First-principles data

At the DFT-LDA level, anatase-type ZrO$_2$ shows an atomic volume of 13.9 A^3/atom. Experiment gives ZrO2 (P21/c) a volume of 11.73 Å³/atom (298 K, diffraction).
At the rev-vdW-DF2 level, Ge$_4$SSe$_2$Te [Pm, monoclinic] (uniaxial strain ε = +2.4% along [100]) shows an atomic volume of 24.4 A^3/atom.
According to vdW-DF, Ag5CoSn2 [Pmm2] has an atomic volume of 19.7 A^3/atom.
According to r²SCAN, Pt$_4$GeV [P-6m2, hexagonal] (ε$_{biax}$ = -1.2% in the (0001) plane) has an atomic volume of 15.0 A^3/atom.
At the PBE+D3(BJ) level, W$_2$V$_2$S$_5$Te$_3$ [Cm, monoclinic] (ε$_{biax}$ = -2.4% in the (100) plane) shows an atomic volume of 18.8 A^3/atom.
At the PET-MAD-S 1.6 (machine-learned potential) level, Ru3Ir [Pmm2] (+0.75% biaxial strain in the (010) plane) shows an atomic volume of 13.9 A^3/atom.
At the GGA-PBEsol level, In$_7$P$_5$As$_2$ [R3m, rhombohedral] (uniaxial strain ε = -2.4% along [0001]) shows an atomic volume of 25.9 A^3/atom.
According to r²SCAN, intermetallic Ag$_6$InSn [Pmm2, orthorhombic] (ε$_{biax}$ = +0.5% in the (100) plane) has an atomic volume of 19.3 A^3/atom.
At the SevenNet-l3i5 (machine-learned potential) level, tin germanide (SnGe$_{13}$) [Cm, monoclinic] shows an atomic volume of 24.5 A^3/atom.
At the vdW-DF-C09 level, TaSSe [P63mc] (at 1 GPa) shows an atomic volume of 19.8 A^3/atom.
At the optB88-vdW level, titanium tungsten molybdenum sulfide (TiW$_2$MoS$_8$) [P3m1, trigonal] shows an atomic volume of 18.5 A^3/atom.
At the BLYP level, intermetallic Ca$_3$Ga [Fm-3m, cubic] (under 2 GPa) shows an atomic volume of 29.0 A^3/atom.
According to PET-OMat-S (machine-learned potential), hafnium zirconium nickel silicide (HfZrNi$_2$Si$_4$) [Pm, monoclinic] (ε$_{biax}$ = +1.5% in the (001) plane) has an atomic volume of 14.5 A^3/atom.
According to GGA-PBE, ordered Ge$_{0.5}$Si$_{0.5}$O$_2$ [Imm2, orthorhombic] (under 5 GPa) has an atomic volume of 16.6 A^3/atom.
According to Stillinger-Weber (force field), wurtzite CdS [P6$_3$mc, hexagonal] (ε$_{biax}$ = -2.4% in the (0001) plane) has an atomic volume of 23.9 A^3/atom. Experiment gives unstrained CdS (P63mc) a volume of 25.12 Å³/atom (diffraction).
At the MACE-MPA-0+D3(BJ) (machine-learned potential) level, Ag$_2$CdGeS$_4$ [Pmn2$_1$, orthorhombic] shows an atomic volume of 22.8 A^3/atom.